Calculated properties

r2SCAN+D3(BJ) run on Hf1 S8 V1 W2 in #25, superlattice, 1/1 stacking finished: mean atomic volume = 18.8 Å³/atom
PET-OMAD-S (machine-learned potential) run on ZrPdPtSiGe in C222, 2 + 2 superlattice finished: mean atomic volume = 16.2 Å³/atom
SevenNet-0 (machine-learned potential) run on La1 O8 Ta2 Y1 in #13, superlattice, 2/2 stacking finished: mean atomic volume = 13.4 Å³/atom
HSE06 hybrid DFT run on ordered Fe₂TiSi₀.₅Ge₀.₅ in #129, superlattice, 2/2 stacking finished: mean atomic volume = 11.4 Å³/atom
SCAN run on MoN2 in P-6m2 finished: mean atomic volume = 9.4 Å³/atom
MACE-MPA-0 (machine-learned potential) run on Cd1 Pd3 in #194 finished: mean atomic volume = 16.6 Å³/atom
TM run on ordered Cs₀.₅Rb₀.₅HTe in #11, superlattice, 2/2 stacking finished: mean atomic volume = 34.9 Å³/atom
DFT (PBEsol) run on Co1 Ru2 Sc3 in #65 finished: mean atomic volume = 15.4 Å³/atom
PET-OMat-S (machine-learned potential) run on O2 Ti1 in #141 finished: mean atomic volume = 24.8 Å³/atom; vs expt.: O2 Ti1 (P42/mnm): volume 10.39 Å³/atom (300 K, diffraction)
SCAN+rVV10 run on anatase-type ZrO2 in I41/amd finished: mean atomic volume = 14.3 Å³/atom; vs expt.: ZrO2 (P21/c): volume 11.70 Å³/atom (diffraction)
MACE-MPA-0 (machine-learned potential) run on Ge1 Ti1 in #62 finished: mean atomic volume = 16.0 Å³/atom
DFT-LDA run on Al1 Sc1 Zr1 in #156, superlattice, 2/2 stacking finished: mean atomic volume = 19.6 Å³/atom